Simulation summary

| compound | space group | system | method | remark | result | experimental value |
|---|---|---|---|---|---|---|
| Rh4InSe8(0 0 1) slab | F-43m, No. 216 | 15.8 Å film | r2SCAN+D3(BJ)-ATM | - | surface energy 0.5 J m⁻² | - |
| BaAu2P4 | Fddd, No. 70 | - | MACE-MPA-0 (machine-learned potential) | - | cell volume per atom 24 Å³ per atom | volume 22.54 Å³/atom (293 K, diffraction) |
| YbGa(1 1 0) slab | Pm-3m, No. 221 | 12.4 Å film | r2SCAN+D3(BJ) | doubtful: it includes the strain energy of another functional's geometry | surface energy 1.1 J m⁻² | - |
| MoW3Si4Ge4 | Immm | - | PET-OMat-S (machine-learned potential) | - | B_0 185 GPa | - |